DFT results

LiCaGa2 (space group F-43m) by DFT (LDA) → near-Fermi-level density of states (DOS, window half-width ≈ 0.2 eV) 0.486 states/eV per atom, mean carrier speed at the Fermi energy 5.665 10⁵ m/s
Pb3PSb (space group P2), Pmm2 order by rSCAN → near-Fermi-level density of states (DOS, window half-width ≈ 0.4 eV) 0.322 states/eV per atom
Li2Ag4O3 (space group P-3m1) by rSCAN → theoretical energy gap 0.0 eV
α-BeO, -0.5% biaxial strain in the (0001) plane by HSE06@PBE → theoretical smallest valence-to-conduction band gap at the same k-point 9.620 eV [lab value: unstrained BeO (wurtzite, P63mc): band gap 10.6 eV]
BaMgMoWO8 (space group I-4) by DFT-PBE (remark: doubtful) → hole effective mass (harmonic mean over directions) 1.977 m_0
Zr2NiAuIn (space group Cmmm), +2.4% shear strain between [001] and [010] by DFT-PBE → theoretical energy gap 0.0 eV
CsRbTeI6 (space group F-43m), +3% uniaxial strain along [001] by DFT (LDA) → theoretical smallest valence-to-conduction band gap at the same k-point 1.150 eV
Mn6IrNiN2 (space group P4/mmm), at 10 GPa by MACE-MPA-0 (machine-learned potential) → mean atomic volume 10 Å³ per atom
InGaS2 (space group P-6m2) by PBE+D3(BJ) → heat of formation -0.6 eV atom⁻¹
TiSi2 (space group Fm-3m) by AM05 (remark: without LO-TO splitting) → ω_max(Γ) 315 1/cm
Pt2SSe3, freestanding sheet, -2% biaxial strain in its plane by DFT (LDA) (remark: doubtful) → valence band maximum below the vacuum level 5.5 eV
Fe3Mn (space group Pm-3m) by DFT-PBEsol (remark: doubtful) → near-Fermi-level density of states (DOS, window half-width ≈ 0.2 eV) 1.578 states/eV per atom, mean carrier speed at the Fermi energy 2.979 10⁵ m/s, Voigt–Reuss–Hill shear modulus 174.6 GPa, Young's modulus (Voigt–Reuss–Hill average) 443.1 GPa, C11 452.9 GPa, C12 252.4 GPa
Pt2Te3 (space group R-3m), +2.4% uniaxial strain along [0001] by PBE+D3(BJ) → near-Fermi-level density of states (DOS, window half-width ≈ 0.2 eV) 0.283 states/eV per atom, total energy per atom referenced to zero strain 2.557 meV per atom, uniaxial stress σ (positive in tension) 1.388 GPa
SrBiNO2 (space group I4/mcm) by DFT-PBEsol → mean atomic volume 15 Å³ per atom
orthorhombic BaH2 by DFT-PBEsol → ε(0) 11
rutile HfO2, +2% uniaxial strain along [110] by DFT-PBEsol → theoretical smallest valence-to-conduction band gap at the same k-point 3.808 eV [lab value: unstrained HfO2 (monoclinic, P21/c): smallest direct gap 5.61 eV (powder, 300 K, diffuse reflectance)]
ZrHfN2 (space group P4/mmm) by DFT-PBEsol (remark: without LO-TO splitting) → ω_max(Γ) 526 1/cm
In2Ga4AlSb7 (space group Imm2) by PET-OMat-S+D3(BJ) (machine-learned potential) → heat of formation -0.1 eV atom⁻¹
InGaSTe (space group Pm), +0.8% biaxial strain in the (001) plane by DFT-PBE → total energy per atom referenced to zero strain 0.313 meV per atom, mean in-plane stress (negative in compression) 0.296 GPa
GaAl4N5 (space group R3m) by DFT-PBE → heat of formation -1.2 eV atom⁻¹
wurtzite AlAs (space group P63mc), on the lattice of GaAs by MACE-MPA-0 (machine-learned potential) → lowest zone-center optical phonon frequency (negative if imaginary) 86.36 1/cm
Cr2MnFe (space group P4/mmm) by DFT (LDA) → near-Fermi-level density of states (DOS, window half-width ≈ 0.2 eV) 1.511 states/eV per atom, spin polarization P close to the Fermi level 41.97 %, highest spin moment of any atom 1.355 μB
RuTi (space group Pm-3m), on the lattice of RuAl by DFT-PBEsol (remark: without LO-TO splitting) → ω_max(Γ) 268 1/cm
Zr3Si3N8 (space group R-3m) by DFT-PBEsol → volumetric mass density 5.144 g/cm^3, mean nearest-neighbor separation 1.971 Å, length of lattice vector a 5.879 Å, c 15.21 Å, ⟨d⟩ from the Si site to its 6 NNs 1.949 Å